Calculated properties

Calculations on the (112) surface of Mg2BaSi2 [I4/mmm, no. 139] with r2SCAN yield a work function Φ of 3.6 eV.
With r2SCAN, we obtain for Cu4YBa3O8 [P4/mmm, no. 123] a ΔE_f of -2.0 eV per atom.
With r²SCAN+rVV10, we obtain for the (0001) surface of Sn27CdO42 [R3, no. 146] a γ_surf of 0.1 J/m2.
Calculations on the (20-21) surface of Ti2SiC [P6_3/mmc, no. 194] with r2SCAN yield a γ_surf of 2.1 J/m2.
With r2SCAN, we obtain for the (001) surface of LaP5 [P2_1/m, no. 11] an adsorption energy of the undissociated H2 molecule with the r²SCAN meta-GGA of -0.11 eV.
Calculations on Ta2Pb2O7 [Ima2, no. 46] with r²SCAN+rVV10 yield a net magnetic moment μ of 0.0 μB per atom.
With r2SCAN, we obtain for NaSr4GdAg6As6O24 [P1, no. 1] (remark: the magnetic order is undecided) a net magnetic moment μ of 0.2 μB per atom.
Calculations on Nb8Si11As5 [Pmm2, no. 25] with r2SCAN yield a shear modulus G of 118 GPa and a Young's modulus of elasticity of 287 GPa.
Calculations on Ta3Ti8C11 [I4/mmm, no. 139] with r2SCAN yield an incompressibility of 283 GPa.
Calculations on TcHg7Mg7LiSe8S8 [Pm, no. 6] with r²SCAN+rVV10 yield a V/N of 25 Å³/atom.
Calculations on GdIn3Ga8F36 [P3] with r2SCAN yield a shear modulus G of 33 GPa and a Young's modulus of elasticity of 77 GPa.
Calculations on SnTiO3 [P2_1/c, no. 14] with HSE06 yield a calculated E_g of 2.6 eV. In the lab, SnTiO3 (R-3) shows a band gap of 1.82 eV (powder, diffuse reflectance).
With r2SCAN, we obtain for IrGa3La4O12 [P2_1/c, no. 14] a ΔE_f of -2.8 eV per atom.
With r2SCAN, we obtain for Ba24IrB8O24P7 [P3m1, no. 156] a ΔE_f of -2.4 eV per atom.
Calculations on MoTaN [P4/nmm, no. 129] with rev-vdW-DF2 yield a crystal density of 13.05 g/cm^3, an energy above the convex hull of competing phases of 7 meV/atom and a density of states at the Fermi level of 0.25 per eV per atom.
Calculations on H in an interstitial position (H_i) in Ni4GeP [Pnma, no. 62] with r2SCAN yield a binding energy of a single interstitial H atom of -1.02 eV, a volume occupied by a single inserted H atom of 3.3 Å³ and a change in total magnetic moment of the cell on adding one H atom of 0.00 μ_B.
Calculations on the (001) surface of Ir3LaB [Cm, no. 8] with r2SCAN yield an adsorption energy of the undissociated N2 molecule with the r²SCAN meta-GGA of -1.84 eV.
With DD-r²SCANH with spin-orbit coupling, we obtain for CO2TeF6 [P2/m, no. 10] a calculated E_g of 8.8 eV.
With r²SCAN+rVV10, we obtain for the (100) surface of ordered Mg0.5Cd0.5SiAs2 [I-4, no. 82] a γ_surf of 1.1 J/m2.
Calculations on MoZnS4 [I-4, no. 82] with HSE06 yield a calculated min. direct gap of 1.48 eV.
Calculations on RuTcV4 [Cmmm, no. 65] with r2SCAN yield a net magnetic moment μ of 0.0 μB per atom.
Calculations on Hf3Ta2C5 [Immm] with r2SCAN yield a crystal density of 13.41 g/cm^3, an energy above the convex hull of competing phases of 11 meV/atom, a cohesive energy per atom of 8.26 eV per atom and a density of states at the Fermi level of 0.23 per eV per atom.
With r2SCAN, we obtain for the (101) surface of Ni2LaSbP [P4/nmm, no. 129] (without spin polarization) a work function Φ of 3.0 eV.
Calculations on the (010) surface of beta-P4S3I2 with r²SCAN+rVV10 yield a γ_surf of 0.2 J/m2.